Simulation summary

- defect chalcopyrite ZnGa2S4 [I-4]: PBEsol (remark: without LO-TO splitting) ω_max(Γ) 362 cm⁻¹
- AlB2-type NbB2 [P6/mmm]: PET-OMAD-S (machine-learned potential) (remark: without LO-TO splitting) ω_max(Γ) 764 cm⁻¹
- tetragonal Sn2GeSi [#115]: LDA (remark: without LO-TO splitting) ω_max(Γ) 349 cm⁻¹
- tetragonal HfTaCN [#123]: PBEsol (remark: without LO-TO splitting) ω_max(Γ) 616 cm⁻¹
- tetragonal Pb2SnS2Se [#139]: LDA (remark: without LO-TO splitting) ω_max(Γ) 172 cm⁻¹
- InP, pressure: 4 GPa: PET-OMAD-S (machine-learned potential) (remark: without LO-TO splitting) ω_max(Γ) 318 cm⁻¹ [experimental value: InP (zinc blende, F-43m) at ambient pressure: highest zone-centre phonon 305 cm⁻¹ (single crystal, 300 K, Raman scattering)]
- rhombohedral CdCl2 [#166]: PET-MAD-S 1.6+D3(BJ) (machine-learned potential) (remark: without LO-TO splitting) ω_max(Γ) 235 cm⁻¹
- CsCl-type RuSi: PBEsol (remark: without LO-TO splitting) ω_max(Γ) 238 cm⁻¹
- tetragonal ScInN2 [#123], pressure: 6 GPa: PBEsol (remark: without LO-TO splitting) ω_max(Γ) 532 cm⁻¹
- rhombohedral NaYS2 [#166], pressure: 0.5 GPa: PBEsol (remark: without LO-TO splitting) ω_max(Γ) 274 cm⁻¹ [experimental value: NaYS2 (R-3m) at ambient pressure: highest zone-centre phonon 279 cm⁻¹ (powder, Raman)]
- half-Heusler LiMgP [#216]: PBEsol (remark: without LO-TO splitting) ω_max(Γ) 348 cm⁻¹
- rhombohedral HgZnSe2 [#160]: PBEsol (remark: without LO-TO splitting) ω_max(Γ) 209 cm⁻¹